First-principles data

According to HSE, Tl2FeGaS4 (C2) has a theoretical smallest valence-to-conduction band separation at the same k-point of 1.74 eV. According to HSE, Pd2 Se3 Tl1 (P3̄m1) has a theoretical smallest valence-to-conduction band separation at the same k-point of 0.43 eV. At the HSE level, Ba5Zr5Ge2S19 (P21) shows a theoretical smallest valence-to-conduction band separation at the same k-point of 1.86 eV. At the HSE level, F2 Li1 N1 Sr2 (Immm) shows a theoretical smallest valence-to-conduction band separation at the same k-point of 2.21 eV. According to r2SCAN+rVV10, RbK3S3Cl2 (Pmn21) has a theoretical smallest valence-to-conduction band separation at the same k-point of 1.83 eV. According to HSE, F6 Li3 Lu1 (C2) has a theoretical smallest valence-to-conduction band separation at the same k-point of 9.42 eV. According to HSE, Br2 In1 K1 (P4/mmm) has a theoretical smallest valence-to-conduction band separation at the same k-point of 1.95 eV. At the GGA-PBEsol level, BaAl₂O₄ (barium monoaluminate) (Cm) shows a theoretical smallest valence-to-conduction band separation at the same k-point of 4.20 eV. Measurements on BaAl2O4 (P63) find an optical gap of 6.5 eV (roughly, at 10 K, by ultraviolet excitation spectroscopy, on a powder). According to HSE, RbLuO2 (I-42d) has a theoretical smallest valence-to-conduction band separation at the same k-point of 4.39 eV. At the HSE level, Cd6 P2 Sb4 Sr3 (C2/m) shows a theoretical smallest valence-to-conduction band separation at the same k-point of 0.96 eV. According to HSE, BaCaSn2O6 (Pmc21) has a theoretical smallest valence-to-conduction band separation at the same k-point of 3.44 eV, a theoretical band gap in the presence of spin-orbit coupling of 3.40 eV, a mass per unit volume of 6.38 g cm⁻³ and a signed distance to the hull of all other phases (positive above) of 45 meV atom⁻¹. At the HSE level, LiN₃ (lithium azide) (C2/m) shows a theoretical smallest valence-to-conduction band separation at the same k-point of 5.52 eV. At the HSE level, Pt1 Se1 (P4₂/mmc) shows a theoretical smallest valence-to-conduction band separation at the same k-point of 1.26 eV. At the HSE level, Cs1 I2 O6 Tl1 (R3m) shows a theoretical smallest valence-to-conduction band separation at the same k-point of 4.08 eV. At the HSE level, LiBF₄ (lithium fluoroborate) (Cmcm) shows a theoretical smallest valence-to-conduction band separation at the same k-point of 11.30 eV. At the HSE level, NaScSe2 (P3m1) shows a theoretical smallest valence-to-conduction band separation at the same k-point of 3.16 eV. At the HSE level, NaGeNbO5 (Cc) shows a theoretical smallest valence-to-conduction band separation at the same k-point of 4.77 eV. According to HSE, Br1 I1 Nb2 S2 (Imm2) has a theoretical smallest valence-to-conduction band separation at the same k-point of 0.92 eV. According to HSE, Cr1 Li1 S4 Ti1 (P2/m) has a theoretical smallest valence-to-conduction band separation at the same k-point of 1.03 eV. According to HSE, Al1 B2 O12 P3 (C2) has a theoretical smallest valence-to-conduction band separation at the same k-point of 8.48 eV. According to HSE, Cs3 F1 H4 Hg1 (I4/mcm) has a theoretical smallest valence-to-conduction band separation at the same k-point of 4.50 eV. At the r²SCAN level, Ca1 Li2 O4 (Pnnm) shows a theoretical smallest valence-to-conduction band separation at the same k-point of 2.55 eV. At the HSE level, Na1 O4 Sm1 Ti1 (P4/nmm) (remark: 4f levels left out) shows a theoretical smallest valence-to-conduction band separation at the same k-point of 4.27 eV. At the HSE06+D3 level, Cl1 Ga1 Se1 (P6₃mc) shows a theoretical smallest valence-to-conduction band separation at the same k-point of 3.40 eV, a mass per unit volume of 4.05 g cm⁻³ and a signed distance to the hull of all other phases (positive above) of 8 meV atom⁻¹. As measured, Cl1 Ga1 Se1 (phase not stated) has a density of 3.54 g/cm³.